r2SCAN gives L10 VRh (pressure: 12 GPa) a lattice constant a of 2.678 Å, a lattice constant c of 3.577 Å, a density of 9.956 g/cm³, a mean distance to the nearest neighbour of 2.605 Å, a shortest distance from V to its first shell of neighbours of 2.605 Å and a longest distance from V to its first shell of neighbours of 2.678 Å. In experiments on VRh (P4/mmm) at ambient pressure, a = 2.749, c = 3.595 Å (diffraction). LDA gives Cs₂HfF₄Cl₂ in C2/m, monoclinic (remark: doubtful: it relaxed to a cell whose proportions differ from the given one's by over 8%; without LO-TO splitting) a top optical phonon of 574 cm⁻¹.